At the DFT-HSE06 level, Rb₂HgF₅ (P4/mmm, no. 123) (cell parameters taken from Cs₂HgF₅) shows a lowest optical-branch frequency at the BZ center (negative for an imaginary mode) of -49.49 cm⁻¹. Experiment gives SnS2 (P-3m1) a band gap of 2.3 eV (hexagonal). At the r2SCAN+rVV10 level, 2H-tin disulfide shows a theoretical band gap of 1.74 eV. At the DFT-r2SCAN level, ordered In₀.₂₅Ga₀.₇₅Sb₀.₅As₀.₅ (Pm, no. 6) shows a V/N of 27.2 Å^3/atom. Experimentally, BaZnO2 (P3121) at ambient pressure has a volume of 16.84 Å³/atom (diffraction). According to PET-OMat-S (machine-learned potential), barium zincate (BaZnO₂) (Cmcm, no. 63) (8 GPa) has a V/N of 15.0 Å^3/atom.